Crystal & Symmetry & System & experiment & Method & Remark & Result \\
\hline
C54-titanium disilicide & - & -0.75% uniaxial strain parallel to [010] & unstrained TiSi2 (Fddd): plasma energy 4.2 eV (Drude fit to optical constants) & DFT-PBEsol & - & average DOS within approximately ±0.2 eV of the Fermi level 0.362 states/eV per atom; Drude plasma energy ħω_p averaged over directions 5.176 eV; orientation-averaged ρλ product 12.07 10⁻¹⁶ Ω m²; energy difference ΔE with respect to the unstrained lattice 0.852 meV per atom; stress along the uniaxial loading direction (positive for tension) -2.590 GPa \\
RuO2 & P42/mnm & +1.5% uniaxial strain along [110] & unstrained RuO2 (P42/mnm): plasma energy 5.22 eV (Drude term of Drude-Lorentz fit, bulk) & DFT-r2SCAN & - & average DOS within approximately ±0.2 eV of the Fermi level 0.508 states/eV per atom; Drude plasma energy ħω_p averaged over directions 3.458 eV; orientation-averaged ρλ product 13.41 10⁻¹⁶ Ω m²; energy difference ΔE with respect to the unstrained lattice 3.258 meV per atom; stress along the uniaxial loading direction (positive for tension) 6.649 GPa \\
ZnIn$_{2}$ & Fm$\bar{3}$m & - & - & DFT-r2SCAN & - & average DOS within approximately ±0.2 eV of the Fermi level 0.349 states/eV per atom; ⟨v$_{F}$⟩ 13.50 10⁵ m/s; arithmetic mean of the Voigt and Reuss shear moduli 15.15 GPa; aggregate Young's modulus Y (VRH) 41.27 GPa; elastic stiffness c11 71.89 GPa; elastic stiffness c12 38.98 GPa \\
hR3-calcium disilicide & - & +2.4% strain along the [1$\bar{1}$00] axis, no transverse cell relaxation & - & DFT-PBEsol & - & average DOS within approximately ±0.2 eV of the Fermi level 0.250 states/eV per atom; ⟨v$_{F}$⟩ 4.168 10⁵ m/s; Drude plasma energy ħω_p averaged over directions 2.524 eV; orientation-averaged ρλ product 37.76 10⁻¹⁶ Ω m²; energy difference ΔE with respect to the unstrained lattice 4.932 meV per atom; stress along the uniaxial loading direction (positive for tension) 3.006 GPa \\
W & Im-3m & - & plasma energy 6.2 eV (295 K, Drude fit); W (Im-3m): product of resistivity and mean free path 10.1 10⁻¹⁶ Ω m² (film, by Fuchs' model, Fuchs-Sondheimer fit of resistivity against thickness) & DFT (LDA) & - & average DOS within approximately ±0.2 eV of the Fermi level 0.474 states/eV per atom; ⟨v$_{F}$⟩ 8.344 10⁵ m/s; Drude plasma energy ħω_p averaged over directions 8.098 eV; orientation-averaged ρλ product 7.432 10⁻¹⁶ Ω m² \\
Ir3Cu & P-6m2 & - & - & DFT-r2SCAN & - & average DOS within approximately ±0.2 eV of the Fermi level 1.049 states/eV per atom; ⟨v$_{F}$⟩ 4.176 10⁵ m/s; arithmetic mean of the Voigt and Reuss shear moduli 130.0 GPa; aggregate Young's modulus Y (VRH) 341.5 GPa; elastic stiffness c11 554.2 GPa; elastic stiffness c12 200.3 GPa \\
fluorite-type NbH2 & Fm-3m & -1.2% uniaxial strain along [001] & - & DFT-r2SCAN & - & average DOS within approximately ±0.2 eV of the Fermi level 0.318 states/eV per atom; ⟨v$_{F}$⟩ 5.643 10⁵ m/s; Drude plasma energy ħω_p averaged over directions 6.097 eV; intraband plasma energy for polarisation parallel to the basal plane 6.174 eV; unscreened plasma frequency along c 5.938 eV; orientation-averaged ρλ product 8.088 10⁻¹⁶ Ω m² \\
WSiC$_{2}$ & P$\bar{4}$m2 & - & - & DFT (LDA) & - & average DOS within approximately ±0.2 eV of the Fermi level 0.476 states/eV per atom \\
TiRh$_{3}$ & Pm$\bar{3}$m & - & - & DFT-PBE & - & average DOS within approximately ±0.2 eV of the Fermi level 0.918 states/eV per atom; ⟨v$_{F}$⟩ 4.031 10⁵ m/s \\
rocksalt tin monophosphide & - & - & - & DFT-r2SCAN & - & average DOS within approximately ±0.2 eV of the Fermi level 0.309 states/eV per atom; ⟨v$_{F}$⟩ 14.18 10⁵ m/s; Drude plasma energy ħω_p averaged over directions 8.796 eV; orientation-averaged ρλ product 9.231 10⁻¹⁶ Ω m² \\
PtCoO$_{2}$ delafossite & - & +3% biaxial strain parallel to (0001) & - & PBE+U & doubtful & average DOS within approximately ±0.2 eV of the Fermi level 0.121 states/eV per atom \\
diyttrium carbide (Y$_{2}$C) & R$\bar{3}$m & -3% biaxial strain parallel to (0001) & - & DFT-PBEsol & - & average DOS within approximately ±0.2 eV of the Fermi level 0.829 states/eV per atom; ⟨v$_{F}$⟩ 2.523 10⁵ m/s; Drude plasma energy ħω_p averaged over directions 2.943 eV; intraband plasma energy for polarisation parallel to the basal plane 3.295 eV; unscreened plasma frequency along c 2.067 eV; orientation-averaged ρλ product 16.64 10⁻¹⁶ Ω m² \\
Cu & Fm-3m & at 8 GPa & Cu (Fm-3m) at ambient pressure: plasma energy 9.3 eV (bulk) & DFT-r2SCAN & - & average DOS within approximately ±0.2 eV of the Fermi level 0.278 states/eV per atom; ⟨v$_{F}$⟩ 11.55 10⁵ m/s; Drude plasma energy ħω_p averaged over directions 9.452 eV; orientation-averaged ρλ product 6.386 10⁻¹⁶ Ω m² \\
ordered W$_{0.6}$Mo$_{0.4}$ & I4/mmm & - & - & revPBE & - & average DOS within approximately ±0.2 eV of the Fermi level 0.509 states/eV per atom \\
TiPd$_{2}$ & I4/mmm & - & - & DFT-PBEsol & - & average DOS within approximately ±0.2 eV of the Fermi level 0.673 states/eV per atom; ⟨v$_{F}$⟩ 3.370 10⁵ m/s \\
Cu$_{2}$As & P4/nmm & - & - & DFT-r2SCAN & - & average DOS within approximately ±0.2 eV of the Fermi level 0.324 states/eV per atom \\
1T-palladium ditelluride & - & +1.6% biaxial strain parallel to (0001) & PdTe2 (P-3m1): plasma energy 4.5 eV (roughly, in the basal plane, at a low temperature, from the optical conductivity's spectral weight, on a single crystal); unstrained PdTe2 (P-3m1): plasma energy 4.5 eV (in the basal plane, 10 K, infrared reflectivity) & DFT-r2SCAN & - & average DOS within approximately ±0.2 eV of the Fermi level 0.454 states/eV per atom; ⟨v$_{F}$⟩ 6.690 10⁵ m/s; Drude plasma energy ħω_p averaged over directions 5.265 eV; intraband plasma energy for polarisation parallel to the basal plane 5.451 eV; unscreened plasma frequency along c 4.873 eV; orientation-averaged ρλ product 14.47 10⁻¹⁶ Ω m² \\
Nb$_{3}$ZrN$_{4}$ & P$\bar{6}$m2 & constrained to the Hf$_{3}$ZrN$_{4}$ lattice & - & optB88-vdW & - & average DOS within approximately ±0.2 eV of the Fermi level 0.352 states/eV per atom \\
Ru2CuAl & Fm-3m & - & - & DFT-PBE & - & average DOS within approximately ±0.2 eV of the Fermi level 1.222 states/eV per atom; ⟨v$_{F}$⟩ 3.553 10⁵ m/s \\
gamma-TiCu & P4/nmm & -3.6% biaxial strain in the (110) plane, other dimensions held & - & DFT-r2SCAN & - & average DOS within approximately ±0.2 eV of the Fermi level 0.525 states/eV per atom; ⟨v$_{F}$⟩ 4.241 10⁵ m/s; energy difference ΔE with respect to the unstrained lattice 43.62 meV per atom; mean in-plane normal stress in the tension-positive convention -15.10 GPa \\
bcc lithium & - & -4.5% biaxial (001) strain at constant perpendicular cell length & unstrained Li (Im-3m): plasma energy 6.4 eV (Drude fit to optical data), plasma energy 6.4 eV (by fitting optical data) & DFT-PBEsol & - & average DOS within approximately ±0.2 eV of the Fermi level 0.473 states/eV per atom; ⟨v$_{F}$⟩ 8.260 10⁵ m/s; Drude plasma energy ħω_p averaged over directions 6.920 eV; intraband plasma energy for polarisation parallel to the basal plane 6.938 eV; unscreened plasma frequency along c 6.885 eV; orientation-averaged ρλ product 8.846 10⁻¹⁶ Ω m² \\
niobium carbide (NbC) & P$\bar{6}$m2 & constrained to the WC lattice & - & DFT-r2SCAN & - & average DOS within approximately ±0.2 eV of the Fermi level 0.646 states/eV per atom; ⟨v$_{F}$⟩ 4.468 10⁵ m/s; Drude plasma energy ħω_p averaged over directions 6.044 eV; intraband plasma energy for polarisation parallel to the basal plane 6.050 eV; unscreened plasma frequency along c 6.032 eV; orientation-averaged ρλ product 6.769 10⁻¹⁶ Ω m² \\
AlB2-type zirconium diboride & - & +0.8% uniaxial strain parallel to [11$\bar{2}$0] & - & DFT-PBEsol & - & average DOS within approximately ±0.2 eV of the Fermi level 0.099 states/eV per atom; Drude plasma energy ħω_p averaged over directions 4.361 eV; orientation-averaged ρλ product 23.53 10⁻¹⁶ Ω m²; energy difference ΔE with respect to the unstrained lattice 1.104 meV per atom; stress along the uniaxial loading direction (positive for tension) 4.335 GPa \\
Cu$_{2}$ZnO$_{3}$ & P$\bar{3}$m1 & - & - & DFT-PBEsol & - & average DOS within approximately ±0.2 eV of the Fermi level 0.681 states/eV per atom \\